AlNbO4 (I41md) | r2SCAN (remark: without LO-TO splitting) | top zone-centre optical mode: 866 cm^-1
SSe3Sn2 (No. 2) | LDA (remark: doubtful) | harmonic average of the effective mass of holes over crystal directions: 1.110 m₀
pseudobrookite Ga2O5Ti | PET-OMat-S (machine-learned potential) | atomic volume: 11.6 Å³/atom
C8GeSi7 (No. 216) | HSE12 | calculated lowest direct bandgap: 2.587 eV
As2Ca3P (No. 189), ε_[0001] = -1.5%, uniaxial | r2SCAN | calculated E_g: 0.21 eV
Al2C2Sr (No. 164), under biaxial strain of +2.4% in the (0001) plane | PET-OMat-S (machine-learned potential) | atomic volume: 14.9 Å³/atom
Co2N (Pnnm) | r²SCAN+rVV10 | atomic volume: 8.8 Å³/atom; vs measured: volume 9.52 Å³/atom (diffraction)
SrCu2Sn (R-3m) | HSE06 | D(E) averaged from about 0.2 eV below to about 0.2 eV above E_F: 0.218 states/eV per atom | ⟨v_F⟩: 8.604 10⁵ m/s